{"formula": "Sr2Ca2As2O", "sg": "Imm2", "case": "cell parameters taken from Sr2Ca2Sb2O", "xc": "PBE+D3", "calculated minimum direct band gap [eV]": 1.153}
{"formula": "calcium lead zirconium sulfide CaPbZr2S6", "sg": "Pmm2", "xc": "HSE06@PBE", "calculated minimum direct band gap [eV]": 1.974}
{"formula": "scandium lutetium aluminum oxide ScLuAl2O6", "sg": "P21/c", "xc": "rVV10", "calculated minimum direct band gap [eV]": 3.007}
{"formula": "In5AlP3As3", "sg": "P3m1", "case": "applied [11-20]–[1-100] shear of +5.4%", "xc": "PBEsol", "remark": "doubtful: the gap is so narrow that the bands may be crossed or inverted", "calculated minimum direct band gap [eV]": 0.127}
{"formula": "open-framework Si (Si24)", "case": "-1.5% equibiaxial strain in (001)", "xc": "HSE06", "calculated minimum direct band gap [eV]": 1.121, "experimental value": "unstrained Si (Cmcm): smallest direct gap = 1.39 eV (powder, optical absorption edge)"}
{"formula": "Ga2AlB3N6", "sg": "P3m1", "xc": "HSE06@PBE", "calculated minimum direct band gap [eV]": 4.064}
{"formula": "CdZnSe2", "sg": "P3m1", "xc": "r²SCAN+D4", "calculated minimum direct band gap [eV]": 1.246, "experimental value": "CdZnSe2 (alloy, F-43m): band gap = 2.1 eV (experimental value quoted from Adachi's 2009 compilation)"}
{"formula": "Ga3PAs2", "sg": "Imm2", "xc": "PW91", "calculated minimum direct band gap [eV]": 0.508}
{"formula": "Al3PAs2", "sg": "P3m1", "case": "-1% uniaxial strain along [11-20]", "xc": "PBE", "calculated minimum direct band gap [eV]": 1.927}
{"formula": "barium titanium tin oxide Ba2TiSnO6", "sg": "Fm-3m", "xc": "PBE", "calculated minimum direct band gap [eV]": 3.053}
{"formula": "NaBaCePO6", "sg": "F-43m", "xc": "LDA", "calculated minimum direct band gap [eV]": 1.361}
{"formula": "KSrZrNbO6", "sg": "F-43m", "xc": "PBE0@PBE", "calculated minimum direct band gap [eV]": 4.958}
{"formula": "tungsten molybdenum sulfide WMo3S8", "sg": "Cm", "case": "+2% axial strain along [010] at fixed cross-section", "xc": "HSE06@PBE", "calculated minimum direct band gap [eV]": 1.802}
{"formula": "PbFCl", "sg": "P4/nmm", "case": "cell parameters taken from BaFCl", "xc": "HSE06@PBE", "calculated minimum direct band gap [eV]": 4.239, "experimental value": "unstrained PbFCl (P4/nmm): band gap = 5.2 eV (single crystal, reflection spectroscopy)"}
{"formula": "Al3Sb2P", "sg": "Cmc21", "xc": "SCAN", "calculated minimum direct band gap [eV]": 1.703}
{"formula": "rock-salt GeS", "sg": "Fm-3m", "xc": "TASK", "calculated minimum direct band gap [eV]": 0.190, "experimental value": "GeS (Pnma): smallest direct gap = 1.6 eV (single crystal, room-temperature absorption)"}
{"formula": "orthorhombic ZnSnN2", "sg": "Pna21", "xc": "PBEsol", "remark": "doubtful: the gap is so narrow that the bands may be crossed or inverted", "calculated minimum direct band gap [eV]": 0.059}
{"formula": "FeTeSe", "sg": "Pmn21", "xc": "HSE06", "calculated minimum direct band gap [eV]": 1.492}
{"formula": "gallium aluminum antimonide GaAlSb2", "sg": "Cm", "case": "uniaxial [100] strain of +2.4%", "xc": "PBEsol", "calculated minimum direct band gap [eV]": 0.485}
{"formula": "gallium aluminum nitride GaAlN2", "sg": "P3m1", "case": "+2% axial strain along [0001] at fixed cross-section", "xc": "LDA", "calculated minimum direct band gap [eV]": 2.832}
{"formula": "cubic BaTiO3", "sg": "Pm-3m", "case": "on the lattice of PbTiO3", "xc": "GW (G0W0@PBE)", "calculated minimum direct band gap [eV]": 3.215, "experimental value": "unstrained BaTiO3 (Pm-3m): band gap = 3.41 eV (thermal gap from high-temperature equilibrium conductivity (above 600 C), conductivity minimum vs PO2)"}
{"formula": "Ba3ZrTi2O9", "sg": "Cmmm", "case": "-3% uniaxial strain along [100]", "xc": "LAK", "calculated minimum direct band gap [eV]": 2.546}
{"formula": "titanium oxide TiO2", "sg": "P3221", "xc": "PBEsol0", "calculated minimum direct band gap [eV]": 5.870, "experimental value": "TiO2 (anatase, I41/amd): smallest direct gap = 3.5 eV"}
{"formula": "cadmium mercury telluride CdHg5Te6", "sg": "C2", "xc": "HSE06@PBE", "calculated minimum direct band gap [eV]": 0.896}